DFT results

## Al1 Mo3 (Fm-3m)
DFT (r2SCAN) results
ρ_calc: 8.521 g/cm3
⟨d_NN⟩: 2.711 Å
length of lattice vector a: 6.261 Å
average nearest-neighbor distance at the 8-coordinate Al site: 2.711 Å
measured: Al1 Mo3 (Pm-3n): density 8.2 g/cm³

## Al3 Ga1 P2 Sb2 (Amm2), ε_[001] = -2%, uniaxial
r2SCAN+D3(BJ) results
harmonic average of the effective mass of holes over crystal directions: 0.243 m₀
ΔE vs. the undeformed cell: 2.293 meV per atom
σ (uniaxial, tension positive): -1.481 GPa

## L12 Pt3Ag (Pm-3m)
DFT-PBEsol results
remark: doubtful
near-Fermi-level density of states (DOS, window half-width ≈ 0.2 eV): 0.915 states/eV per atom

## Li1 Pt1 Rh1 Sc1 (F-43m)
PET-MAD-S 1.6 (machine-learned potential) results
average volume per atom: 14.8 Å³/atom

## Ga2 Sb2 Se1 Te5 (P1)
hybrid DFT (HSE06) results
ρ_calc: 5.314 g/cm3
⟨d_NN⟩: 2.603 Å
length of lattice vector a: 7.119 Å
lattice parameter b: 7.256 Å
unit cell dimension c: 8.118 Å
average nearest-neighbor distance at the 4-coordinate Sb site: 2.914 Å

## C13H11Br2N2Sb (Cm)
hybrid DFT (HSE06) results
average volume per atom: 14.9 Å³/atom
measured: volume 12.23 Å³/atom (120 K, diffraction)

## Ge2 Hf1 Ni2 Si2 Zr3 (Cm), (010) in-plane biaxial strain of -3%
DFT (r2SCAN) results
ΔE vs. the undeformed cell: 25.18 meV per atom
mean in-plane stress σ_∥ (positive = tensile): -8.821 GPa

## Cd2 Cu1 Sc1 Te4 (Aem2)
hybrid DFT (HSE06) results
calculated band gap E_g: 1.87 eV

## Ca1 Fe1 N2 Sr1 (C2/m)
DFT (r2SCAN) results
average volume per atom: 17.7 Å³/atom

## Sc3CoRh2Pt6 (C2/m), -3.6% biaxial strain in the (001) plane
DFT (r2SCAN) results
average volume per atom: 14.6 Å³/atom

## Au2 La1 Zn2 (I4/mmm)
hybrid DFT (HSE06) results
average volume per atom: 21.3 Å³/atom

## Br2 H4 K3 Rb3 (C2)
HISS results
remark: without LO-TO splitting
highest phonon wavenumber at q = 0 (without LO–TO splitting): 642 cm-1

## Pb4 S2 Se1 Te1 (R3m), R3m site ordering, fraction of unlike pairs = 10%
DFT (r2SCAN) results
average electron effective mass: 0.24 m₀

## Ca2 O6 Ta1 Ti1 (R3), lattice fixed to that of Ca2TaPbO6
DFT (r2SCAN) results
remark: doubtful: the average over energy may be far from the value at the Fermi level itself, and can even change the other way
near-Fermi-level density of states (DOS, window half-width ≈ 0.2 eV): 0.377 states/eV per atom

## Hf3S5Te (P3m1), +2.4% biaxial strain in the (0001) plane
BEEF-vdW results
near-Fermi-level density of states (DOS, window half-width ≈ 0.2 eV): 0.219 states/eV per atom
ΔE vs. the undeformed cell: 10.33 meV per atom
mean in-plane stress σ_∥ (positive = tensile): 2.833 GPa

## F4 Mn1 Zn1 (Pnc2)
PBEsol+DMFT results
remark: not the ground state
max. long-lived d moment (PM state): 4.919 μB
maximum equal-time d-shell moment: 4.927 μB